First-principles data

We ran DFT (LDA) on Rb2CaCl2I2 [I4/mmm, tetragonal] (-1% biaxial strain in the (001) plane) and found that its calculated minimum vertical band gap is 4.065 eV.
We ran r2SCAN+rVV10 on HfTiGe2O8 [Pmmm, orthorhombic] and found that its calculated minimum vertical band gap is 1.770 eV.
We ran DSH on LiCdBiF6 [P3] and found that its calculated minimum vertical band gap is 8.681 eV.
We ran r2SCAN50+SOC on Li7TaO6 [R3, rhombohedral] (+2.4% uniaxial strain along [0001], other dimensions held) and found that its calculated minimum vertical band gap is 9.649 eV.
When YSc2In3Te6 [C2/m, monoclinic] is calculated with hybrid DFT (HSE06) (remark: doubtful: the gap is so narrow that the bands may be crossed or inverted), the calculated minimum vertical band gap is 0.591 eV.
We ran MS0 on Mg3BN3 (magnesium boronitride) [P4/mmm, tetragonal] (-0.8% biaxial strain in the (001) plane) and found that its calculated minimum vertical band gap is 0.988 eV.
When ordered Ge0.125Si0.875 [P-4m2, tetragonal] (-3% uniaxial strain along [001]) is calculated with HSEsol, the calculated minimum vertical band gap is 0.759 eV.
We ran TPSSh on Sr3GeO5 [P-43m, cubic] (at 20 GPa) and found that its calculated minimum vertical band gap is 3.796 eV.
When BeZnS2 [R3m, rhombohedral] is calculated with MS2, the calculated minimum vertical band gap is 3.762 eV.
We ran evGW0@r2SCAN on TiSi2C3 [P3m1, trigonal] (at 20 GPa) and found that its calculated minimum vertical band gap is 1.966 eV.
We ran GLLB-SC on Ca2Pb3O8 [C2/m, monoclinic] (at 15 GPa) and found that its calculated minimum vertical band gap is 3.480 eV.
When Ta2O5 [Pmmn] (-3% uniaxial strain along [010]) is calculated with GW (G0W0@r2SCAN), the calculated minimum vertical band gap is 4.751 eV. As measured, unstrained Ta2O5 (Amm2) has a band gap of 4.0 eV (powder, diffuse reflectance).
We ran hybrid DFT (HSE06) on Y4GeO8 [C2/m, monoclinic] and found that its calculated minimum vertical band gap is 4.717 eV.
We ran vdW-DF2 on SrSn4Se2S3 [Immm, orthorhombic] (on the lattice of SrPb4Se2S3) and found that its calculated minimum vertical band gap is 0.716 eV.
We ran hybrid DFT (HSE06) on InAl2NP2 [I-4m2, tetragonal] and found that its calculated minimum vertical band gap is 1.056 eV.
We ran LMBJ on PbCd4Se5 [Imm2, orthorhombic] (+5.4% shear strain between [100] and [010]) and found that its calculated minimum vertical band gap is 2.338 eV.
When Y2ZnSnN4 [Pm, monoclinic] is calculated with hybrid DFT (HSE06), the calculated minimum vertical band gap is 1.199 eV.
We ran hybrid DFT (HSE06) on NaLiZnSe2 [P3m1, trigonal] and found that its calculated minimum vertical band gap is 2.244 eV.
We ran hybrid DFT (HSE06) on MgCd5S2Te4 [P3m1] and found that its calculated minimum vertical band gap is 1.072 eV.
When LiAgGa2Te4 [I-42m] is calculated with DFT (r2SCAN), the calculated minimum vertical band gap is 0.666 eV.
When Cd2AsI [I-42d, tetragonal] is calculated with CAM-B3LYP, the calculated minimum vertical band gap is 3.783 eV.
When SrMg2As2 [P-3m1, trigonal] (+4.5% uniaxial strain along [0001], other dimensions held) is calculated with GW (G0W0@PBEsol), the calculated minimum vertical band gap is 2.034 eV.
We ran SG4 on cubic barium metastannate [Pm-3m, cubic] and found that its calculated minimum vertical band gap is 1.349 eV. In experiments on BaSnO3 (Pm-3m), the smallest direct gap is 3.57 eV (cubic perovskite, single crystal, 300 K, STEM-EELS).
When ZnAlPS [R3m, rhombohedral] is calculated with TASK, the calculated minimum vertical band gap is 3.548 eV.
We ran DFT (PBEsol) on GaSbSSe3 [P1, triclinic] and found that its calculated minimum vertical band gap is 1.039 eV.
We ran DFT (r2SCAN) on Ca3PtO4 [I4/mmm, tetragonal] and found that its calculated minimum vertical band gap is 2.926 eV.
When NaAlGeO4 [I-4] (on the lattice of NaGaGeO4) is calculated with evGW0@PBEsol, the calculated minimum vertical band gap is 7.521 eV.
When RaGa2H6 [R3m, rhombohedral] is calculated with r2SCAN+D3(BJ), the calculated minimum vertical band gap is 2.994 eV.
When Li2CdSnBr6 [R3, rhombohedral] is calculated with DFT (r2SCAN), the calculated minimum vertical band gap is 2.992 eV.
When In2Al4P3As3 [P3m1, trigonal] (on the lattice of Ga2Al4P3As3) is calculated with hybrid DFT (HSE06), the calculated minimum vertical band gap is 2.507 eV.
We ran PBEsol+D3(BJ) on AgAl2AsTe2 [I-4m2, tetragonal] and found that its calculated minimum vertical band gap is 0.737 eV.
We ran DFT (PBEsol) on M'-yttrium orthotantalate (-1% biaxial strain in the (100) plane) and found that its calculated minimum vertical band gap is 4.445 eV. When unstrained YTaO4 (C2/c) is measured, the band gap is 5.0 eV (transmittance).